{"compound": "Po3SeS5", "space_group": "P1", "method": "r2SCAN+D3(BJ)", "mean nearest-neighbour distance of S [Å]": 2.123}
{"compound": "ZnPbBi2", "space_group": "I-42d", "system": "on the lattice of ZnSnBi2", "method": "PET-OMat-S (machine-learned potential)", "lowest optical phonon frequency at Γ (imaginary shown as negative) [cm-1]": 21.14}
{"compound": "IrRhZnGa", "space_group": "F-43m", "method": "HSE06", "formation enthalpy [eV/atom]": -0.68}
{"compound": "CuSiO3", "space_group": "Pmma", "system": "under biaxial strain of +1% in the (001) plane, other dimensions fixed", "method": "RS-DDH", "remark": "not the ground state", "net spin moment [μB per atom]": 0.20}
{"compound": "SrPbSe2", "space_group": "P4/mmm", "method": "WC", "lowest optical phonon frequency at Γ (imaginary shown as negative) [cm-1]": 41.12}
{"compound": "ZrV3C2N2", "space_group": "Pmmm", "method": "PET-OMAD-S (machine-learned potential)", "formation enthalpy [eV/atom]": -0.95}
{"compound": "SrPdH2", "space_group": "R-3m", "method": "BEEF-vdW", "hole effective mass m_h* harmonically averaged over directions [m_e]": 0.401, "Hill-averaged shear modulus G_H [GPa]": 11.88, "VRH Young's modulus [GPa]": 31.84, "elastic stiffness constant C11 [GPa]": 56.99, "elastic stiffness constant C12 [GPa]": 21.11}
{"compound": "In5GaN6", "space_group": "P31m", "method": "r2SCAN", "lowest optical phonon frequency at Γ (imaginary shown as negative) [cm-1]": 92.81, "mean phonon thermal conductivity κ_ph at a temperature of 300 K [W/m·K]": 61.09, "κ_lat ⊥ c at 300 K [W/m·K]": 57.95, "lattice contribution to the c-axis thermal conductivity at 300 K [W/m·K]": 67.36, "orientation-averaged phonon thermal conductivity at 300 K for isotopically pure material [W/m·K]": 61.89}
{"compound": "CaPdAg4", "space_group": "F-43m", "system": "biaxial ε_∥ = -0.5%, (111) plane", "method": "HSE06", "computed band gap [eV]": 0.00}
{"compound": "Sn5GeSi3C3", "space_group": "Cm", "method": "r2SCAN", "electronic density of states near the Fermi level (within about 0.4 eV) [states/eV per atom]": 0.089}
{"compound": "TlCu3O2", "space_group": "P2", "method": "r2SCANh", "computed band gap [eV]": 0.80}
{"compound": "hexagonal LiO", "space_group": "P63/mmc", "system": "+3% shear strain between [0001] and [11-20]", "method": "HSE06", "computed band gap [eV]": 4.33, "experiment": "unstrained LiO (P63/mmc): optical gap = 3.0 eV (powder, 295 K, UV/Vis diffuse reflectance)"}
{"compound": "Ca6ZrSe8", "space_group": "Fm-3m", "system": "-0.75% biaxial strain in the (001) plane", "method": "DD-r2SCANH", "computed band gap [eV]": 3.13}
{"compound": "Pb4O2F2IBr", "space_group": "Cmm2", "method": "SevenNet-0+D3(BJ) (machine-learned potential)", "bulk modulus B_0 [GPa]": 32}
{"compound": "Hf2CP", "space_group": "P63/mmc", "method": "r2SCAN-L", "atomic volume [Å^3/atom]": 15.1}
{"compound": "Ge3N2", "space_group": "R-3m", "method": "PBEsol", "electronic density of states near the Fermi level (within about 0.2 eV) [states/eV per atom]": 0.290}
{"compound": "BeZnGe2As4", "space_group": "I-4", "method": "SevenNet-l3i5 (machine-learned potential)", "lowest optical phonon frequency at Γ (imaginary shown as negative) [cm-1]": 74.33}
{"compound": "KInTe2", "space_group": "I-4m2", "method": "PET-OMat-S (machine-learned potential)", "atomic volume [Å^3/atom]": 38.0, "experiment": "KInTe2 (I4/mcm): volume = 33.53 Å³/atom (diffraction)"}
{"compound": "chalcopyrite CuInSe2", "space_group": "I-42d", "method": "MS0", "remark": "doubtful: it includes the strain energy of another functional's geometry", "formation enthalpy [eV/atom]": -0.42, "experiment": "formation enthalpy = -200 kJ/mol, or -0.52 eV/atom"}
{"compound": "cubic InP", "space_group": "F-43m", "system": "biaxial ε_∥ = -2.25%, (110) plane", "method": "PET-MAD-S 1.6 (machine-learned potential)", "atomic volume [Å^3/atom]": 25.0, "experiment": "unstrained InP (F-43m): volume = 25.41 Å³/atom (diffraction)"}
{"compound": "AgTlInAlF6", "space_group": "F-43m", "method": "HSE06+BSE", "binding energy of the lowest Q = 0 exciton [eV]": 1.506, "excitation energy of the lowest-lying bright excitonic state [eV]": 3.586}
{"compound": "Mg3ZrTi2N6", "space_group": "C2/m", "method": "PBEsol", "remark": "doubtful", "average high-frequency dielectric constant": 10.70, "orientationally averaged refractive index in the long-wavelength limit": 3.272}
{"compound": "MgCd3Se4", "space_group": "P-43m", "method": "B3PW91", "computed band gap [eV]": 2.31}
{"compound": "Rb2AuH", "space_group": "R-3m", "method": "PET-MAD-S 1.6 (machine-learned potential)", "lowest optical phonon frequency at Γ (imaginary shown as negative) [cm-1]": 58.83}